[GFN1-xTB (tight binding)] indium(III) nitride, pressure: 4.5 GPa (remark: without LO-TO splitting): highest Γ-point phonon frequency = 457 1/cm [experiment: InN (F-43m): highest zone-centre phonon 457 cm⁻¹ (film, Raman scattering)]
[optB88-vdW] wurtzite zinc sulphide (remark: without LO-TO splitting): highest Γ-point phonon frequency = 331 1/cm [experiment: ZnS (F-43m): highest zone-centre phonon 278 cm⁻¹ (at 16 K, by Raman scattering)]